Computed values

We ran GGA-PBE on Ge₂SnSiO₈ (space group Immm) (remark: doubtful: it includes the strain energy of another functional's geometry) and found that its energy of mixing from GeSiO4 and GeSnO4 in the Cmmm structure is 32.76 meV/atom.
When the (100) surface of rutile titanium dioxide (13.8 Å slab) is calculated with GGA-PBE, the calculated smallest direct gap is 2.170 eV. When bulk TiO2 (rutile, P42/mnm) is measured, the smallest direct gap is 3.2 eV.
When Te substituting for I in Hg2AsI (space group R3m) (1 in 7) is calculated with DFT-LDA, the substitution energy is 0.23 eV.
When a neutral silicon vacancy defect (VSi) in FeSi-type manganese monosilicide (32-atom supercell) is calculated with r²SCAN, the mean outward shift of the defect site's first shell of neighbours is -0.021 Å and the largest shift of a host atom is 0.054 Å.
We ran DFT-LDA on a neutral palladium vacancy defect (VPd) (6-fold site) in KPd₂O₃ (space group R-3m) (24-atom supercell) (remark: doubtful: the moment doesn't fit the electron count, so bands are partly filled on this k-mesh) and found that its net spin moment of the cell is 1.28 μB and its largest spin moment on one atom is 0.190 μB.
We ran DFT-LDA on a nanosheet of HfSnTe₃S (space group Pm) (layer count 1) and found that its calculated band gap is 0.00 eV.
We ran SCAN on a sheet of YCl and found that its work function is 4.70 eV.
When In₂Ga₃AsN₄ (space group P1) is calculated with GGA-PBEsol, the bulk modulus is 133 GPa.
We ran DFT-LDA on chalcopyrite copper aluminum disulfide and found that its volume is 17.8 Å³/atom. In experiments on it, the volume is 18.38 Å³/atom (diffraction).
When a neutral phosphorus vacancy defect (VP) in In₂PAs (space group R3m) (28-atom supercell) is calculated with r2SCANh, the calculated widest gap near the Fermi level is 0.775 eV, the calculated gap between filled and empty levels is 0.108 eV and the largest spin moment on one atom is 0.076 μB.
We ran GFN1-xTB (tight binding) on germanium-site antimony (SbGe) in zinc-blende SiGe (space group F-43m) (1 in every 16 substituted) and found that its calculated widest gap near the Fermi level is 0.259 eV and its calculated gap between filled and empty levels is 0.000 eV. In the lab, Si0.5Ge0.5 (alloy, amorphous) shows an optical gap of 1.45 eV (film, hydrogenated a-Si,Ge:H, about 50 at.% Ge, glow discharge, Tauc plot).
When the (11-20) surface of molybdenum mononitride (MoN) (space group P6₃/mmc) (7.1 Å slab) is calculated with GGA-PBEsol, the surface energy is 2.70 J/m2.
When Ni₃P₂Cl₂ (space group C2/m) is calculated with optB88-vdW, the density of states within about 0.2 eV of the Fermi level is 0.472 states/eV per atom.
We ran r²SCAN on silicon-site indium (InSi) in LiRh₂Si₂ (space group P4/mbm) (1 in every 12 substituted) and found that its substitution energy is 0.97 eV.
When the (0001) surface of phenacite-type germanium nitride (6.2 Å slab) is calculated with GGA-PBE (remark: doubtful: it includes the strain energy of another functional's geometry), the surface energy is 1.88 J/m2.
We ran GGA-PBE on the (001) surface of orthorhombic diiron nitride (9.5 Å slab) and found that its surface energy is 1.58 J/m2.